Simulation summary

PBE+D3(BJ) predicts that rhombohedral antimony selenide [#166] has an average volume per atom of 26.1 A^3/atom. Experiment gives Sb2Se3 (Pnma) a volume of 26.92 Å³/atom (diffraction). PET-MAD-S 1.6 (machine-learned potential) predicts that As2 Ba2 Li1 Pt1 [#38] has an average volume per atom of 26.3 A^3/atom. GFN1-xTB (tight binding) gives Al4 As3 Sb1 [#25] an average volume per atom of 22.5 A^3/atom. MACE-MPA-0 (machine-learned potential) gives Co1 Ge1 Pt1 Si1 [#4] an average volume per atom of 14.0 A^3/atom. MACE-MPA-0 (machine-learned potential) predicts that Fe1 Ni1 [#129] has an average volume per atom of 11.5 A^3/atom. Experiment gives Fe1 Ni1 (P4/mmm) a volume of 11.49 Å³/atom (diffraction). LDA gives galena (PbS) [Fm-3m] an average volume per atom of 24.5 A^3/atom. When it is measured, the volume is 26.06 Å³/atom (250 K, diffraction). GFN1-xTB (tight binding) predicts that Al1 Ga3 N4 [#8] has an average volume per atom of 12.8 A^3/atom. GGA-PBE predicts that Fe4 Ni3 Pd1 Pt4 [#1] has an average volume per atom of 13.4 A^3/atom. SevenNet-0 (machine-learned potential) gives Cd1 Mg4 O6 Zn1 [#12] an average volume per atom of 10.4 A^3/atom. PET-OMat-S (machine-learned potential) predicts that Cu1 Ge1 Hf1 [#139] has an average volume per atom of 16.2 A^3/atom. GGA-PBE gives Ge1 Hf1 N2 O1 [#9] an average volume per atom of 17.5 A^3/atom. r²SCAN predicts that yttrium nickel borocarbide (YNi$_2$B$_2$C) [#139] has an average volume per atom of 10.7 A^3/atom. SevenNet-0 (machine-learned potential) predicts that TaWMo2 [Cmm2] has an average volume per atom of 16.5 A^3/atom. LDA gives Bi4 I4 S3 Se1 [#6] an average volume per atom of 29.6 A^3/atom. PW91 gives pyrochlore lanthanum hafnate an average volume per atom of 14.5 A^3/atom. r²SCAN gives CdAg3 [Pm-3m] an average volume per atom of 18.0 A^3/atom. PBEsol+D3(BJ)-ATM predicts that ilmenite-type LiNbO3 [R-3] has an average volume per atom of 10.7 A^3/atom. In experiments on LiNbO3 (R-3), the volume is 11.26 Å³/atom (diffraction). PET-OMat-S (machine-learned potential) gives PbSi2Ge3 [Imm2] an average volume per atom of 25.0 A^3/atom. GGA-PBEsol gives Hg2 S1 Se1 [#156] an average volume per atom of 27.2 A^3/atom. MACE-MPA-0 (machine-learned potential) predicts that Al1 In1 O3 [#12] has an average volume per atom of 12.2 A^3/atom. GFN1-xTB (tight binding) gives GaAlAs2 [Pmc21] an average volume per atom of 22.8 A^3/atom. SevenNet-0+D3(BJ) (machine-learned potential) predicts that Cd1 Hg5 S3 Se3 [#6] has an average volume per atom of 27.6 A^3/atom. GGA-PBEsol gives C1 Cl2 N2 Sr2 [#12] an average volume per atom of 20.6 A^3/atom. Experiment gives it a volume of 20.98 Å³/atom (diffraction). GGA-PBEsol gives O7 Sc2 Si1 Ti1 [#8] an average volume per atom of 12.2 A^3/atom. PET-MAD-S 1.6 (machine-learned potential) gives Hg2 S1 Te1 [#160] an average volume per atom of 30.7 A^3/atom. rigid-ion Morse (force field) gives ZrO2 [Pca21] an average volume per atom of 11.4 A^3/atom. As measured, it has a volume of 11.28 Å³/atom (diffraction). GGA-PBEsol gives Ag1 Bi1 Cs1 I6 K1 [#216] an average volume per atom of 42.3 A^3/atom. rigid-ion Morse (force field) predicts that cobalt metastannate (CoSnO$_3$) [#148] has an average volume per atom of 11.5 A^3/atom. r2SCAN+D3(BJ)-ATM gives Ge1 S4 Sn1 [#88] an average volume per atom of 24.3 A^3/atom. PET-OMAD-S (machine-learned potential) gives PdAg3 [I4/mmm] an average volume per atom of 16.0 A^3/atom. GFN1-xTB (tight binding) gives Ge1 N4 Si2 [#160] an average volume per atom of 9.4 A^3/atom. GGA-PBE gives Ge2 Lu1 O7 Sc1 [#5] an average volume per atom of 13.2 A^3/atom.